Calculated properties

| crystal | space group | case | functional | result | experiment |
|---|---|---|---|---|---|
| SnPtS3Te | P3m1 | - | HSE06+D3(BJ) | theoretical smallest direct gap 1.484 eV; shear modulus (Hill average) 28.82 GPa; Young's modulus (Hill average) 72.45 GPa; elastic constant C11 154.4 GPa; elastic constant C12 53.08 GPa; elastic constant C13 32.31 GPa | - |
| Sr3BPO3 | P63/mmc | constrained to the Ba3BPO3 lattice | HSE | theoretical smallest direct gap 2.288 eV | - |
| InGa4P5 | I-4 | - | HISS+SOC | theoretical smallest direct gap 2.855 eV | - |
| tetradymite-type Bi2Se2Te | - | - | B1WC | theoretical smallest direct gap 1.330 eV | Bi2Se2Te (alloy, R-3m): band gap 0.25 eV (ARPES at 10-80 K) |
| YAgS2 | P-3m1 | - | EV93 | theoretical smallest direct gap 1.909 eV | - |
| KLiTlTaSe4 | I222 | - | HSE | theoretical smallest direct gap 2.869 eV; hole mass (harmonic mean over directions) 1.012 m_e | - |
| In2Al5As7 | R3m | - | GAM | theoretical smallest direct gap 0.647 eV | - |
| ZrSn2O6 | P-31m | - | HSE | theoretical smallest direct gap 4.968 eV | - |
| In4GaAs2Sb3 | R3m | - | HISS | theoretical smallest direct gap 0.250 eV | - |
| Sr4GeTe5 | I4/mmm | - | GW (G0W0@HSE06) | theoretical smallest direct gap 1.676 eV | - |
| Mg2OS | Pmmn | at 2 GPa | ωB97X | theoretical smallest direct gap 9.439 eV | - |
| AlBN2 | R3m | +0.75% shear strain between [1-100] and [0001] | evGW0@r2SCAN | theoretical smallest direct gap 5.493 eV | - |